DFT results

formula & symmetry & system & method & remark & result & experiment \\
\hline
As1 In1 S3 & Cmc2₁ & gap: own, wavelength: 1064, thickness: 500 & r2SCAN with independent particles and HSEsol's gap & - & variation of the optical absorption onset with polarisation 0.13 eV; optical absorption coefficient α at 1064 nm 0.00 per μm; theoretical maximum solar cell efficiency for a film 500 nm thick 11.6 %; independent-particle electronic dielectric constant 9.50 & - \\
Mn7 N2 Pt1 & P4/mmm & - & r2SCAN & - & ΔE_f -0.5 eV per atom & - \\
B1 Nb1 Ta1 & Cmcm & - & r2SCAN+rVV10 & - & ΔE_f -0.6 eV per atom & - \\
tin thiohypodiphosphate & P2₁/c & (021) surface & r2SCAN+rVV10 & - & surface formation energy 0.3 J/m2 & - \\
Ac6OsO12 & R-3 & - & r2SCAN & the magnetic order is undecided & net spin moment 0.1 μB/atom & - \\
NaAlSe2 & I4/mcm & - & r2SCAN & - & density 3.73 g/cm^3; signed distance to the hull of all other phases (positive above) 24 meV/atom; cohesive energy per atom 3.64 eV per atom & - \\
Ca3 Y1 Zn4 & P4/mmm & (110) surface & r2SCAN & - & surface formation energy 0.8 J/m2 & - \\
titanium monoboride & Pnma & - & Meep, on r2SCAN & - & wire-grid PER at 365 nm 32.4 dB; wire-grid transmittance T at λ = 365 nm 65 % & - \\
Ca1 H1 K3 O8 P2 & C2/m & - & a learned potential, harmonic, on a structure that the potential relaxed and DFT didn't & - & wavenumber of the lowest-lying q = 0 optical phonon computed with an ML potential (negative for an unstable mode) -733 1/cm; ML-potential frequency of the top Gamma-point phonon excluding the LO shift 1569 1/cm; lowest phonon frequency at cell-doubling wavevectors from a machine-learning potential (negative if imaginary) -681 1/cm; largest imaginary phonon frequency from a machine-learning potential (given as negative, 0 if none) -733 1/cm; MLIP maximum phonon frequency 1575 1/cm & - \\
Hf4 N5 & I4/m & - & the Boltzmann equation for a metal (on r2SCAN's electron-phonon coupling, with PBEsol's spin-orbit correction) & - & r2SCAN electron mean free path at 300 K, including any spin-orbit correction 4.5 nm; phonon-limited electrical resistivity at 300 K (r2SCAN, including any spin-orbit correction) 59.64 micro-ohm cm; r2SCAN resistivity of a square wire of width 8 nm at 300 K, including any spin-orbit correction 68.9 micro-ohm cm; electron transport relaxation time τ_tr at 300 K (Drude model, r2SCAN, incl. any SOC correction) 6.0 fs; electrical resistivity anisotropy ratio (max/min) 1.42; phonon-limited resistivity along the most conductive direction at 300 K 47.78 micro-ohm cm & - \\
Ge2 La1 Nb2 & I4/mmm & (116) surface & r2SCAN & - & work function Φ 3.7 eV & - \\
O-form phosphorus pentoxide & - & - & r2SCAN+rVV10 & - & volume per atom 12 Å^3/atom & volume = 12.45 Å³/atom (diffraction) \\
La1 O9 V3 & P2₁/m & - & HSE06 & - & calculated bandgap energy 4.2 eV & - \\
Ca2Sc2Pb2O & I4/mmm & (001) surface & r2SCAN & - & work function Φ 3.0 eV & - \\
Hf4 Ir3 Mo1 & Im3̄m & spin-orbit: if heavy & the Boltzmann equation for a metal (on r2SCAN's electron-phonon coupling, with PBEsol's spin-orbit correction) & - & phonon-limited electrical resistivity at 300 K (r2SCAN, including any spin-orbit correction) 15.51 micro-ohm cm; phonon-limited resistivity along the most conductive direction at 300 K 15.51 micro-ohm cm; electrical resistivity anisotropy ratio (max/min) 1.00; r2SCAN electron mean free path at 300 K, including any spin-orbit correction 10.2 nm; electron transport relaxation time τ_tr at 300 K (Drude model, r2SCAN, incl. any SOC correction) 13.4 fs; r2SCAN resistivity of a square wire of width 8 nm at 300 K, including any spin-orbit correction 26.1 micro-ohm cm & - \\
Hf2 Pt1 & I4/mmm & - & r2SCAN & - & G-modulus 66 GPa; tensile modulus 174 GPa & - \\
Na2 O4 Sn1 Zn1 & Pc & - & r2SCAN+rVV10 & - & ΔE_f -1.8 eV per atom & - \\
Si1 Ta1 Ti1 & Fmmm & - & r2SCAN & - & net spin moment 0.0 μB/atom & - \\
Al1 O6 Sm3 & Cmc2₁ & - & r2SCAN & - & G-modulus 64 GPa; tensile modulus 168 GPa & - \\
Mg1 O6 Pb2 U1 & P2₁/c & - & r2SCAN & - & volume per atom 14 Å^3/atom & - \\
9R-barium manganite & R3̄m & gap: G0W0, wavelength: 365, period: 100, width: 30, height: 150 & r2SCAN with the gap of VASP's G0W0 from r2SCAN, with independent particles & - & film refractive index at 365 nm 2.93; extinction coefficient k of the film at 365 nm 0.03 & - \\
Au3 Sr2 Zn2 & Cmcm & - & revTPSS & - & density 9.38 g/cm^3; DOS(E_F) 0.41 per eV per atom & - \\
O6 Pt1 Sr4 & R3̄c & - & r2SCAN & - & volume per atom 15 Å^3/atom & volume = 14.81 Å³/atom (diffraction) \\
Au9 Sr2 Zn3 & C222 & (113) surface & r2SCAN+rVV10 & - & surface formation energy 1.0 J/m2 & - \\